First-principles data

crystal & space group & case & functional & remark & VBM depth below vacuum [eV] & experiment \\
\hline
Ga2AlSb3 & P3m1 & (11-20) surface, 8.8 Å film & DFT-PBE & - & 4.64 & - \\
rutile TiO2 & P42/mnm & (100) surface, 11.5 Å film & RPBE & - & 7.51 & TiO2 (P42/mnm): ionisation energy 8.2 eV ((110) face) \\
CdAsO$_3$ & - & ultrathin sheet & PBE+SOC & - & 7.31 & - \\
KMgAs & #129 & (1 0 0) face, 9.2 Å film & HSE06@PBE & - & 3.92 & - \\
Si$_3$N$_4$ & - & (0001) slab, about 7 Å thick & DFT-PBEsol & - & 5.56 & - \\
WSeS & - & ultrathin sheet & DFT-PBEsol & doubtful & 5.25 & - \\
ordered Hg$_{0.5}$Cd$_{0.5}$Se & - & (11-20) slab, about 9 Å thick, with Te for the outermost Se & DFT-PBE & - & 5.38 & - \\
In3Sb3Se2STe6 & - & sheet & r²SCAN+D4 & doubtful & 5.70 & - \\